Calculated properties

* Si3C [P3m1], (11-20) surface, 3.4 Å film: PBE+D3(BJ) calculated band gap 0.16 eV
* zinc-blende ZnS(110), film thickness 11.4 Å: HSE EA 3.11 eV [observed: electron affinity = 3.8 eV ((110) face, photoemission ionisation energy minus band gap)]
* MgGeP2 [I-42d]: r²SCAN calculated band gap 1.74 eV [observed: MgGeP2 (sphalerite, F-43m): band gap = 2.0 eV]
* Si5Ge3 [P-43m]: WC (remark: doubtful: it includes the strain energy of another functional's geometry) enthalpy of mixing ΔH_mix with respect to pure Fd-3m germanium and Fd-3m silicon 14.72 meV per atom
* Mg3Sc [Pm-3m]: GGA-PBEsol E_f -0.03 eV/atom
* NaMnSb [P4/nmm], neutral Mn vacancy, 24-atom cell, from the pure elements: PW91 (remark: doubtful: it includes the strain energy of another functional's geometry) E_form 1.11 eV
* tetragonal ditantalum silicide (Ta2Si) [I4/mcm], Ni_Si, substitution level 1/8: r²SCAN density of states within about 0.4 eV of the Fermi energy 0.525 states/eV per atom
* rhombohedral ordered Mg0.8Cd0.2O [R-3m], Va_O× (site 1 of 3), 40-atom supercell: GGA-PBE mean outward relaxation of the nearest neighbours around the defect 0.030 angstrom, greatest distance moved by any host atom 0.031 angstrom
* monoclinic ordered Sc0.4In0.2Al0.4N [Cm], Va_N× (next to 2 Al, 2 In and 2 Sc), 30-atom supercell: GGA-PBE (remark: doubtful) total magnetic moment per cell 0.443 μB, largest atomic spin magnetic moment 0.027 μB
* orthorhombic IrPtGeSi [Pmn2_1]: MACE-MPA-0 (machine-learned potential) bulk modulus K 192 GPa
* hexagonal trilithium phosphide [P6_3/mmc], Ge_P, biaxial ε∥ = +2% on (0001), 5.56% Ge: GGA-PBEsol (remark: doubtful: the moment doesn't fit the electron count, so bands are partly filled on this k-mesh) total magnetic moment per cell 0.564 μB, largest atomic spin magnetic moment 0.092 μB
* monoclinic AuAg3(001) [C2/m], film thickness 14.7 Å: GGA-PBE work function 4.70 eV
* SrSnP [P4/nmm], Sb substituting for Sn, 12.5% Sb: optB88-vdW density of states within about 0.4 eV of the Fermi energy 0.277 states/eV per atom
* InGa4AlN6 [P3]: r²SCAN volume 11.9 Å³ per atom
* orthorhombic In2AlP2Sb(100) [Imm2], film thickness 6.3 Å: GGA-PBEsol EA 4.78 eV
* monoclinic ordered GaAs0.8Sb0.2 [Cm]: GGA-PBEsol shortest interatomic distance 2.446 angstrom
* hexagonal K2HgAs(10-10) [P6_3/mmc], film thickness 4.5 Å: GGA-PBE (remark: doubtful: it includes the strain energy of another functional's geometry) surface energy σ 0.11 J/m²
* trigonal Si4Ge3C [P3m1]: GFN1-xTB (tight binding) volume 20.0 Å³ per atom
* YMn6Sn2Si2Ge2 [P6/mmm]: GGA-PBE density of states within about 0.4 eV of the Fermi energy 0.560 states/eV per atom, spin polarisation near the Fermi level 1.12 %, largest atomic spin magnetic moment 2.120 μB, energy relative to the composition-weighted average of YMn6Sn4Ge2 and YMn6Si4Ge2 in their P6/mmm forms 66.13 meV per atom
* monoclinic Pb3CdTe4(100) [C2/m], film thickness 14.6 Å: GGA-PBE (remark: doubtful: it includes the strain energy of another functional's geometry) surface energy σ 0.27 J/m²
* hexagonal molybdenum monophosphide (MoP) [P6_3/mmc]: DFT-LDA unit-cell edge length a 3.179 angstrom, c 6.360 angstrom, density 7.572 g/cm3, mean nearest-neighbour distance 2.428 angstrom, shortest interatomic distance 2.428 angstrom [observed: MoP (P-6m2): density = 7.34 g/cm³]
* monoclinic ordered Zr0.5Ti0.5Si(010) [P2_1/m], film thickness 7.4 Å: GGA-PBEsol density of states within about 0.2 eV of the Fermi energy 0.586 states/eV per atom
* layered hexagonal aluminium nitride(10-10), film thickness 11.5 Å: GGA-PBE surface energy σ 1.85 J/m²
* Ti2Te2P, sheet: DFT-LDA work function 5.20 eV
* cubic ordered Na2Se0.25S0.75 [Pm-3m]: r²SCAN (remark: doubtful: it includes the strain energy of another functional's geometry) E_f -1.27 eV/atom
* ordered GeS0.5Se1.5, nanosheet: PBE+D3 (remark: doubtful) work function 5.48 eV
* orthorhombic RhCo2(010) [Immm], film thickness 7.2 Å: DFT-LDA density of states within about 0.2 eV of the Fermi energy 1.702 states/eV per atom, spin polarisation near the Fermi level -39.30 %, largest atomic spin magnetic moment 1.831 μB
* zinc-blende AlAs [F-43m], (110) surface, 10.1 Å film: r²SCAN EA 4.49 eV [observed: AlAs (zincblende, F-43m): electron affinity = 3.5 eV (298 K)]
* CdCl2-type cadmium(II) bromide [R-3m], Va_Cd×, 36-atom supercell: PBE+D3(BJ) total magnetic moment per cell 1.999 μB, largest atomic spin magnetic moment 0.178 μB
* GeSiO4 [P21]: HSE06@PBE calculated smallest direct gap 6.226 eV
* monoclinic InAl2AsSb2(010) [Cm], film thickness 4.4 Å: PBE+D4 (remark: doubtful: it includes the strain energy of another functional's geometry) surface energy σ 0.60 J/m²
* gamma-indium(II) selenide, Sn_In (site 1 of 2), substitution level 1/14: r2SCAN+D3(BJ)-ATM ΔE_sub 1.55 eV